Compound, Space group, System, Method, Remark, Result, experimental value
Co10NiAg, "P3m1, No. 156", -, PET-OMat-S (machine-learned potential), -, frequency of the lowest Γ-point optical mode (negative values denote imaginary frequencies) 32.47 cm-1, -
KYS2, R-3m, +0.5% uniaxial strain along [11-20], r²SCAN, -, computed Eg 2.76 eV, "KYS2 (R-3m): band gap 4.01 eV (doped, band edge in photoluminescence excitation)"
ordered Zr0.75Ti0.25N, "Pm-3m, No. 221", -, PET-OMat-S (machine-learned potential), -, formation energy from the elements -1.76 eV per atom, -
InGaAl2Sb4, P-4m2, -, GGA-PBE, without LO-TO splitting, highest-frequency Γ mode without LO–TO splitting 314 cm-1, -
Ni6AuCu2Sn3, "P-3m1, No. 164", +2% biaxial strain parallel to (0001), GGA-PBE, -, computed Eg 0.00 eV, -
CdSiN2, "P-6m2, No. 187", lattice parameters set to ZnSiN2 values, PBE+D3(BJ), -, average distance from each atom to its closest neighbor 1.810 Å; mean distance between the cadmium site and the 3 closest atoms 1.810 Å, -
Ce2CoO4, "I4/mmm, No. 139", -, MACE-MPA-0 (machine-learned potential), -, bulk elastic modulus 136 GPa, -
C15 ZrZn2, "Fd-3m, No. 227", -, GGA-PBEsol, -, V/N 16.0 Å3/atom, volume 16.86 Å³/atom (diffraction)
HfZrTiN3, "C2/m, No. 12", +1% biaxial strain parallel to (001), r²SCAN, -, computed Eg 0.00 eV, -
ZrSnSe4, -, "sheet, -1% uniaxial strain along a shortest lattice vector", PET-OMAD-S (machine-learned potential), -, strain energy per atom 0.750 meV per atom; uniaxial stress (tension positive) -0.586 N/m, -
ordered PbS0.25Se0.5Te0.25, "Cm, No. 8", -, MACE-MPA-0 (machine-learned potential), without LO-TO splitting, highest-frequency Γ mode without LO–TO splitting 165 cm-1, -
Sb, "Pm-3m, No. 221", 2 GPa, LDA, -, Fermi-surface average of vF 16.42 10⁵ m/s, -
In2Ga3AlAs6, "Cm, No. 8", "+2% strain along the [100] axis, no transverse cell relaxation", GGA-PBEsol, -, strain energy per atom 3.565 meV per atom; σ_uniaxial (tensile > 0) 2.365 GPa, -
ReSTe, P63mc, -, GGA-PBE, -, mean density of states in a window of roughly ±0.2 eV centred on EF 0.782 states/eV per atom, -
GaAlP2, P3m1, +1% uniaxial strain along [0001], r²SCAN, -, strain averaged over the two transverse directions -0.171 %, -
Ge2SbGaTe5, "P3m1, No. 156", +1.5% biaxial strain parallel to (0001), GGA-PBEsol, -, computed Eg 0.00 eV, -
Na4AlVO6, F222, -, SevenNet-l3i5 (machine-learned potential), without LO-TO splitting, highest-frequency Γ mode without LO–TO splitting 650 cm-1, -
BaAl2SnO6, "R32, No. 155", 3 GPa, MACE-MPA-0 (machine-learned potential), -, V/N 11.4 Å3/atom, -
IrSbS, "Pca2_1, No. 29", -, GGA-PBE, -, computed smallest direct gap 1.561 eV, -
alpha-CsPbI3, Pm-3m, -, GW (G0W0@LDA), -, computed Eg 1.98 eV, -
Ti2SiGe3, C222, +1% biaxial strain in the (001) plane, GGA-PBEsol, -, a 4.981 Å; unit-cell parameter b 8.531 Å; unit cell dimension c 8.643 Å; theoretical density 6.180 g/cm3; average distance from each atom to its closest neighbor 2.576 Å; minimum first-shell coordination distance d_min of Ge 2.564 Å, -
MoReS3Se, "P3m1, No. 156", -, vdW-DF-C09, -, magnetic moment 0.01 μ_B/atom, -
Y2Si3O9, "P6_3/mcm, No. 193", -, LDA, -, CBM effective mass 0.54 m₀, -
ordered Nb0.75Ta0.25O2, "Cmmm, No. 65", -, GGA-PBEsol, -, V/N 11.7 Å3/atom, -
Li2NbBiO6, "R3, No. 146", uniaxial strain ∥ [0001]: +1%, LAK, -, CBM effective mass 0.70 m₀, -
Ti3TaNb4Ru8, P4mm, -, r²SCAN, -, mean density of states in a window of roughly ±0.4 eV centred on EF 0.714 states/eV per atom, -
GeBiSbTe4, -, "isolated sheet, εyy = +2%, other strain components zero, y in-plane and ⊥ shortest lattice vector", GGA-PBEsol, doubtful, ionization energy 5.31 eV, -
CsCl-type LiAg, Pm-3m, +2% uniaxial strain along [110], GGA-PBEsol, without LO-TO splitting, highest-frequency Γ mode without LO–TO splitting 347 cm-1, -
Sc2HfSiO7, "Cm, No. 8", lattice parameters set to Sc2TiSiO7 values, GGA-PBE, -, average distance from each atom to its closest neighbor 1.811 Å; mean distance between the hafnium site and the 4 closest atoms 1.944 Å, -
ordered Ba0.5Sr0.5TaO3, "P4/mmm, No. 123", -, GGA-PBE, -, formation energy from the elements -2.87 eV per atom, -
HfSi3C4, "P3m1, No. 156", -, MACE-MPA-0 (machine-learned potential), -, C11 306.4 GPa; C12 116.2 GPa; C13 89.81 GPa; C33 389.5 GPa; C44 -262.2 GPa, -
TaTi3Si3Ge, "Pmm2, No. 25", -2.4% biaxial strain parallel to (001), GGA-PBEsol, -, V/N 14.5 Å3/atom, -